We ran PET-OMAD-S (machine-learned potential) on a nanosheet of GeSnSe4 (+0.8% equibiaxial in-plane strain) (remark: without LO-TO splitting) and found that its highest phonon wavenumber at q = 0 (without LO–TO splitting) is 268 cm-1. When TiNF in F-43m (in the ZrNF lattice) is calculated with DFT-PBEsol (remark: without LO-TO splitting), the highest phonon wavenumber at q = 0 (without LO–TO splitting) is 401 cm-1. When YTaO4 in P-4m2 is calculated with MACE-MPA-0+D3(BJ) (machine-learned potential) (remark: without LO-TO splitting), the highest phonon wavenumber at q = 0 (without LO–TO splitting) is 672 cm-1. Experimentally, YTaO4 (C2/c) has a highest zone-centre phonon of 825 cm⁻¹ (powder, Raman at room temperature). We ran PET-MAD-S 1.6 (machine-learned potential) on GaAl2N3 in Immm (remark: without LO-TO splitting) and found that its highest phonon wavenumber at q = 0 (without LO–TO splitting) is 649 cm-1. We ran MACE-MPA-0 (machine-learned potential) on Y2Sc2AlInSb6 in P2/m (remark: without LO-TO splitting) and found that its highest phonon wavenumber at q = 0 (without LO–TO splitting) is 183 cm-1. When PtTe2 in P-3m1 is calculated with PBE+D3(BJ) (remark: without LO-TO splitting), the highest phonon wavenumber at q = 0 (without LO–TO splitting) is 170 cm-1. When hexagonal-diamond Ge in P63/mmc (pressurized to 1.5 GPa) is calculated with GFN1-xTB (tight binding) (remark: without LO-TO splitting), the highest phonon wavenumber at q = 0 (without LO–TO splitting) is 240 cm-1. Experimentally, Ge (4-layer polytype, P63/mmc) at ambient pressure has a highest zone-centre phonon of 299 cm⁻¹ (powder, Raman). When NbSn2S6 in P-3m1 (pressurized to 6 GPa) is calculated with rVV10 (remark: without LO-TO splitting), the highest phonon wavenumber at q = 0 (without LO–TO splitting) is 372 cm-1. We ran PET-OMAD-S (machine-learned potential) on Ga4Al4As7Sb in Pm (remark: without LO-TO splitting) and found that its highest phonon wavenumber at q = 0 (without LO–TO splitting) is 363 cm-1. We ran PET-OMat-S (machine-learned potential) on CdMgW2O8 in P2 (remark: without LO-TO splitting) and found that its highest phonon wavenumber at q = 0 (without LO–TO splitting) is 845 cm-1. When Ga4TeSeS2 in P3m1 is calculated with DFT (LDA) (remark: without LO-TO splitting), the highest phonon wavenumber at q = 0 (without LO–TO splitting) is 328 cm-1. We ran DFT-PBEsol on ZnGeN2 in R3m (biaxially strained by +1.6% in the (0001) plane, cell otherwise fixed) (remark: without LO-TO splitting) and found that its highest phonon wavenumber at q = 0 (without LO–TO splitting) is 748 cm-1. In experiments on unstrained ZnGeN2 (Pna21), the highest zone-centre phonon is 785.9 cm⁻¹ (single crystal, polarized micro-Raman). When ZrN in P63/mmc (-3% biaxial strain in the (0001) plane) is calculated with PET-OMat-S (machine-learned potential) (remark: without LO-TO splitting), the highest phonon wavenumber at q = 0 (without LO–TO splitting) is 636 cm-1. When HgZnSe2 in P3m1 is calculated with PET-OMat-S (machine-learned potential) (remark: without LO-TO splitting), the highest phonon wavenumber at q = 0 (without LO–TO splitting) is 194 cm-1. When Ge2HfTiO6 in I4mm is calculated with SevenNet-0 (machine-learned potential) (remark: without LO-TO splitting), the highest phonon wavenumber at q = 0 (without LO–TO splitting) is 894 cm-1. When MgSiN2 in P3m1 ((0001) in-plane biaxial strain of +0.5%) is calculated with DFT-PBE (remark: without LO-TO splitting), the highest phonon wavenumber at q = 0 (without LO–TO splitting) is 1021 cm-1. As measured, unstrained MgSiN2 (wurtzite-derived orthorhombic, Pna21) has a highest zone-centre phonon of 1026 cm⁻¹ (powder, Raman). When MgZnO2 in P-6m2 (+0.8% uniaxial strain along [0001]) is calculated with rigid-ion Morse (force field) (remark: without LO-TO splitting), the highest phonon wavenumber at q = 0 (without LO–TO splitting) is 620 cm-1. We ran MACE-MPA-0 (machine-learned potential) on half-Heusler TiCoSb in F-43m (at 6 GPa) (remark: without LO-TO splitting) and found that its highest phonon wavenumber at q = 0 (without LO–TO splitting) is 247 cm-1. Experimentally, TiCoSb (half-Heusler, F-43m) at ambient pressure has a highest zone-centre phonon of 264 cm⁻¹ (300 K, Raman spectroscopy). When Co3Fe in C2/m is calculated with PET-OMat-S (machine-learned potential) (remark: without LO-TO splitting), the highest phonon wavenumber at q = 0 (without LO–TO splitting) is 275 cm-1. We ran MACE-MPA-0 (machine-learned potential) on La2MnAlO6 in P4/mmm (remark: without LO-TO splitting) and found that its highest phonon wavenumber at q = 0 (without LO–TO splitting) is 581 cm-1. We ran DFT-PBE on BaCdOS in R3m (in the BaSrOS lattice) (remark: without LO-TO splitting) and found that its highest phonon wavenumber at q = 0 (without LO–TO splitting) is 270 cm-1. When AgCo2Ni in Pmm2 is calculated with PET-OMat-S (machine-learned potential) (remark: without LO-TO splitting), the highest phonon wavenumber at q = 0 (without LO–TO splitting) is 257 cm-1. We ran DFT-PBEsol on half-Heusler TiPtSn ((001) in-plane biaxial strain of +1.5%) (remark: without LO-TO splitting) and found that its highest phonon wavenumber at q = 0 (without LO–TO splitting) is 223 cm-1. When a nanosheet of Mo4S3O5 is calculated with DFT-r2SCAN (remark: without LO-TO splitting), the highest phonon wavenumber at q = 0 (without LO–TO splitting) is 675 cm-1. When Ta2NbPO10 in Pmm2 is calculated with PET-OMat-S+D3(BJ) (machine-learned potential) (remark: without LO-TO splitting), the highest phonon wavenumber at q = 0 (without LO–TO splitting) is 970 cm-1. When Al4PAs3 in P-4m2 is calculated with GFN1-xTB (tight binding) (remark: without LO-TO splitting), the highest phonon wavenumber at q = 0 (without LO–TO splitting) is 408 cm-1. We ran MACE-MPA-0 (machine-learned potential) on TiSn2SiO8 in Cmm2 (remark: without LO-TO splitting) and found that its highest phonon wavenumber at q = 0 (without LO–TO splitting) is 789 cm-1. When TiTaNb2Ru4 in Amm2 is calculated with MACE-MPA-0 (machine-learned potential) (remark: without LO-TO splitting), the highest phonon wavenumber at q = 0 (without LO–TO splitting) is 236 cm-1. We ran SevenNet-0 (machine-learned potential) on Pb2HfTiO6 in Pmm2 (remark: without LO-TO splitting) and found that its highest phonon wavenumber at q = 0 (without LO–TO splitting) is 685 cm-1. We ran PET-OMat-S (machine-learned potential) on FePtNi6 in Pmm2 (remark: without LO-TO splitting) and found that its highest phonon wavenumber at q = 0 (without LO–TO splitting) is 269 cm-1. When a nanosheet of GaTe (+2.4% equibiaxial in-plane strain) is calculated with DFT-PBE (remark: without LO-TO splitting), the highest phonon wavenumber at q = 0 (without LO–TO splitting) is 268 cm-1. When Al2PAs in Cm is calculated with GFN1-xTB (tight binding) (remark: without LO-TO splitting), the highest phonon wavenumber at q = 0 (without LO–TO splitting) is 406 cm-1.